Compound; Symmetry; System; Theory; Remark; Result; expt.
VIr3; Pm-3m; As substituting for Ir, 16.7% As; DFT (r2SCAN); -; "DOS near EF (about ±0.4 eV) 0.649 states/eV per atom; spin polarization near the Fermi level 45.64 %; net magnetic moment of the simulation cell (spin only) 1.838 Bohr magnetons; largest single-site spin moment (m_max) 0.998 Bohr magnetons"; -
K2HgSeTe; P21/m; -; DFT (PBEsol); -; minimum optical phonon frequency ω_min at the Γ point (imaginary modes negative) 16.27 cm⁻¹; -
OsTe2; Pnnm; -; MACE-MPA-0 (machine-learned potential); -; average volume per atom 23.4 A^3/atom; OsTe2 (Pa-3): volume 21.81 Å³/atom (diffraction)
Sc3Si5; P1; neutral hydrogen in an interstitial position (H(i)), 32-atom host supercell, Si-rich regime; PET-OMAD-S (machine-learned potential); -; formation energy 0.20 eV; -
AgBSe2; -; aluminum substituting for boron (Al(B)) in a sheet, substitution level 1/8; hybrid DFT (HSE06); -; "a 4.540 angstrom; unit-cell edge length b 7.537 angstrom; out-of-plane distance between the outermost atoms 3.672 angstrom; mean distance between the dopant and its 3 nearest neighbours 2.366 angstrom; per-atom area change ΔA/A0 1.738 %"; -
SrZnBiF; P4/nmm; Se substituting for Bi, 1 in 8; hybrid DFT (HSE06); -; "computed largest spacing between adjacent energy levels near the Fermi level 0.285 eV; computed E_LUMO − E_HOMO 0.000 eV"; -
Pd3Ni3Ag2Sn4; P2/m; -; hybrid DFT (HSE06); -; DOS near EF (about ±0.4 eV) 0.255 states/eV per atom; -
CuRhCo12Pd2; Imm2; -; PET-OMat-S (machine-learned potential); -; "Voigt–Reuss–Hill shear modulus 75.99 GPa; Young's modulus (Voigt–Reuss–Hill average) 198.0 GPa; ω_max(Γ) of the simulation cell 268.8 cm⁻¹; mixing energy relative to RhCo6Pd and CuCo6Pd in the P-6m2 structure 0.287 meV/atom; Voigt-Reuss-Hill Poisson ratio ν_VRH 0.303; longitudinal wave speed cL in a polycrystal 5.297 km s⁻¹"; -
TiMoSe2Te2; P3m1; iodine substituting for tellurium (I(Te)) (next to 3 Mo), I doping level: 25%; LDA+SOC; -; DOS near EF (about ±0.4 eV) 0.681 states/eV per atom; -
Fe15Co; Pm-3m; neutral helium in an interstitial position (He(i)), 32-atom host supercell, Fe-rich regime; DFT (PBEsol); -; formation energy 4.81 eV; -
MnTiVS4; Cm; (010) surface, 4.9 Å film; DFT (r2SCAN); -; magnetic moment per atom 0.95 μB per atom; -
Cr3Si; Pm-3n; iron substituting for silicon (Fe(Si)), substitution level 1/8; PET-OMat-S (machine-learned potential); -; substitutional energy 1.46 eV; -
Si8C7Ge; Amm2; neutral antisite germanium on the silicon sublattice (Ge(Si)) (site 1 of 4), vs. pure elements, 32 atoms/cell; hybrid DFT (HSE06); doubtful: it includes the strain energy of another functional's geometry; formation energy 0.94 eV; -
Ca6SiGeO2; Fm-3m; -; DFT (r2SCAN); doubtful: the gap is so narrow that the bands may be inverted; average electron effective mass 0.05 m_e; -
ZrTiSe4; P2/m; Nb substituting for Zr, 1 in 4; vdW-DF2; -; substitutional energy 1.90 eV; -
Co2Cu5; Immm; -; DFT (r2SCAN); -; "a 2.479 angstrom; unit-cell edge length b 3.624 angstrom; lattice constant c 17.80 angstrom; theoretical density 9.045 g/cc; average nearest-neighbor distance 2.479 angstrom; shortest interatomic distance 2.479 angstrom"; -
PdCu3; P63/mmc; neutral hydrogen in an interstitial position (H(i)), 24-atom host supercell, Pd-rich regime; MACE-MPA-0 (machine-learned potential); -; formation energy 0.12 eV; -
TiCu2; P63/mmc; (10-10) surface, thickness t = 12.5 Å; hybrid DFT (HSE06); doubtful: it includes the strain energy of another functional's geometry; surface energy per unit area 1.67 J m-2; -
Mg2ScZn; F-43m; neutral Mg vacancy (next to 4 Mg and 4 Sc), 32-atom cell; r2SCAN+D3(BJ); -; DOS near EF (about ±0.4 eV) 0.428 states/eV per atom; -
MgAg8Sn2; C2/m; (110) surface, 3.9 Å film; DFT (PBEsol); -; surface energy per unit area 1.01 J m-2; -
Sr2LaFe3O9; P-3m1; -; SCAN; -; magnetic moment per atom 0.80 μB per atom; -
BaCa2Ag3O6; C2/m; -; DFT (LDA); doubtful: it includes the strain energy of another functional's geometry; formation energy -1.78 eV per atom; -
Ni4Cu3Al; I4/mmm; (100) surface, 3.6 Å film; DFT (PBEsol); -; WF 4.95 eV; -
CoPt5; Cmmm; -; DFT (PBEsol); -; bulk elastic modulus 274 GPa; -
Hf2NbVN4; Cm; -; DFT (r2SCAN); -; "a 10.29 angstrom; unit-cell edge length b 3.121 angstrom; lattice constant c 5.527 angstrom; theoretical density 10.61 g/cc; average nearest-neighbor distance 2.125 angstrom; mean interatomic distance between hafnium and its 6 nearest neighbouring atoms 2.202 angstrom"; -
MoIr2Co; Amm2; Fe substituting for Ir (site 2 of 3), 1 in 16; DFT (r2SCAN); -; "DOS near EF (about ±0.4 eV) 0.629 states/eV per atom; spin polarization near the Fermi level 2.54 %; net magnetic moment of the simulation cell (spin only) 11.33 Bohr magnetons; largest single-site spin moment (m_max) 2.368 Bohr magnetons"; -
Ba4IrCuZn2; P-6m2; (11-20) surface, 4.4 Å film; DFT (r2SCAN); -; "average nearest-neighbor distance 2.773 angstrom; film thickness t from the outermost nuclear positions 3.096 angstrom; shortest interatomic distance 2.427 angstrom"; -
La2Zr2O7; Fd-3m; S substituting for O (next to 4 La), 1 in 28; optB88-vdW; doubtful: it includes the strain energy of another functional's geometry; substitutional energy 5.80 eV; -
Ru2CoCu; P-6m2; -; DFT (PBEsol); -; bulk elastic modulus 260 GPa; -
Pt9AgCu2; P4/mmm; neutral antisite silver on the platinum sublattice (Ag(Pt)) (site 4 of 4), 48-atom supercell; DFT (r2SCAN); -; "mean radial shift ⟨Δr⟩ of the defect's first neighbours (negative if inward) 0.016 angstrom; largest displacement of a host atom 0.038 angstrom"; -
Sc5Ag4Al; P4/mmm; (110) surface, thickness t = 7.2 Å; DFT (PBEsol); -; surface energy per unit area 1.35 J m-2; -
Nb4O5; P42/nmc; lutetium substituting for niobium (Lu(Nb)), substitution level 1/16; PET-OMat-S (machine-learned potential); -; substitutional energy -2.02 eV; -